DFT results

According to PBE+U, orthorhombic TiSiO4 (titanium orthosilicate) [Cmmm, no. 65] has a conduction-band effective mass of 0.87 m_0.

At the PBEsol level, monoclinic ordered Ta0.4Nb0.6N [C2/m, no. 12] shows an average volume per atom of 11 Å3/atom.

According to r2SCAN+rVV10, monoclinic Sn4SSeTe6 [Pm, no. 6] has a DOS within ~0.4 eV of E_F of 0.479 states/eV per atom.

According to PBEsol, trigonal SiC (silicon carbide) [P3m1, no. 156] has a lowest zone-center optical phonon frequency (negative if imaginary) of 163.2 cm^-1, a direction-averaged optical dielectric constant of 7.160, a direction-averaged n(0) of 2.676 and an extraordinary minus ordinary refractive index of 0.042. Experiment gives SiC (2H, P63mc) a refractive index of 2.6686 (at 500 nm). Experiment gives SiC (phase not stated) an electronic permittivity of 6.7 (table mostly at 300 K). Experiment gives SiC (α (4H or 6H)) a size of the birefringence of 0.043 (single crystal, at 589 nm).

At the PBEsol level, perovskite strontium cobaltite ((001) in-plane biaxial strain of -3%) shows a density of 6.137 g/cm³, a mean nearest-neighbour distance of 2.009 Å, a shortest bond length from O to its first coordination sphere of 1.832 Å, a distance from O to its farthest first-shell neighbor of 1.961 Å and a (001) out-of-plane strain of 3.871 %. As measured, unstrained SrCoO3 (perovskite, Pm-3m) has a density of 5.605 g/cm³ (from unit-cell volume).

At the PBEsol level, trigonal Ga2NP [P3m1, no. 156] shows an average volume per atom of 16 Å3/atom.

At the PBEsol level, Ru4Ir3 [P3m1] (at 6 GPa) shows an a-axis lattice constant of 2.693 Å, a c-axis length of 29.97 Å, a density of 17.31 g/cm³, a mean nearest-neighbour distance of 2.623 Å, a shortest bond length from Ru to its first coordination sphere of 2.586 Å and a distance from Ru to its farthest first-shell neighbor of 2.693 Å.

At the SCAN level, TiWCN [Cm] shows an average volume per atom of 10 Å3/atom.

At the PET-OMat-S (machine-learned potential) level, cubic Mo6PtAl [Pm-3, no. 200] ((110) in-plane biaxial strain of +0.8%) shows an energy difference ΔE with respect to the unstrained lattice of 1.826 meV per atom and a mean in-plane normal stress in the tension-positive convention of 2.346 GPa.

At the WC level, Ca2NH [P-3m1] (+1.5% shear strain between [11-20] and [1-100]) shows a computed minimum direct energy gap of 1.703 eV.

At the PBEsol level, orthorhombic NbV3Si4 [Pmmm, no. 47] shows a DOS within ~0.2 eV of E_F of 0.687 states/eV per atom.

At the PBE level, a two-dimensional (2D) nanosheet of In2GaAl3S9 (at the lattice parameters of In2GaSb3S9) (remark: doubtful) shows an ionisation energy of 6.8 eV.

At the SCAN level, hexagonal ReSTe [P-6m2, no. 187] shows a computed band-gap energy of 0.0 eV.

According to PBE, YNi4B4 [P42/nmc] has a largest on-site spin moment of 0.000 μB.

At the PET-OMat-S+D3(BJ) (machine-learned potential) level, orthorhombic BrF3 (bromine trifluoride) [Cmc2_1, no. 36] (uniaxially strained by +1% along [001]) (remark: doubtful: it relaxed to a cell whose proportions differ from the given one's by over 8%) shows an average volume per atom of 17 Å3/atom. Experimentally, unstrained BrF3 (Cmc21) has a volume of 16.07 Å³/atom (diffraction).

According to rVV10, WReSe2Te2 [P3m1] has a formation enthalpy of 0.0 eV atom⁻¹.

According to PBE, tetragonal ordered Zr0.5Ti0.5O2 [I-4m2, no. 119] has a formation enthalpy of -3.2 eV atom⁻¹. In the lab, Zr0.5Ti0.5O2 (alloy, Pbcn) shows a formation enthalpy of -3.497 eV/atom (298 K, oxide-melt solution calorimetry).

At the LDA level, hexagonal TaWSe4 [P-6m2, no. 187] shows a DOS within ~0.2 eV of E_F of 0.427 states/eV per atom.

According to HSE06, Sc5AlN6 [C2/m] (+2.25% uniaxial strain along [100]) has a computed minimum direct energy gap of 1.677 eV.

According to SevenNet-0 (machine-learned potential), diaspore-type HGaO2 has a Voigt–Reuss–Hill shear modulus of 70.85 GPa, a VRH-averaged elastic modulus E of 181.7 GPa, a Poisson's ratio (Hill) of 0.282, a polycrystalline P-wave velocity of 6.830 km/s, a shear sound speed (polycrystalline) of 3.760 km/s and a Debye temperature derived from elastic moduli of 611.1 K.

According to PBE, orthorhombic BaPbRu2O6 [Imm2, no. 44] has a DOS within ~0.2 eV of E_F of 0.388 states/eV per atom, a spin polarisation near the Fermi level of -38.59 % and a largest on-site spin moment of 1.336 μB.

At the r2SCAN level, tetragonal WNi [P4/mmm, no. 123] ((001) in-plane biaxial strain of +1.6%) shows a DOS within ~0.2 eV of E_F of 0.819 states/eV per atom, a ⟨v_F⟩ of 4.249 10⁵ m/s and a mean in-plane normal stress in the tension-positive convention of 6.517 GPa.

According to r2SCAN, monoclinic Na2Ti2VO7 [P2_1/m, no. 11] has a net magnetic moment μ of 0.1 μB per atom.

According to MACE-MPA-0 (machine-learned potential), monoclinic TiSi2O6 [C2, no. 5] (uniaxially strained by +1% along [010]) has an energy difference ΔE with respect to the unstrained lattice of 0.302 meV per atom and a tension-positive uniaxial stress of 0.629 GPa.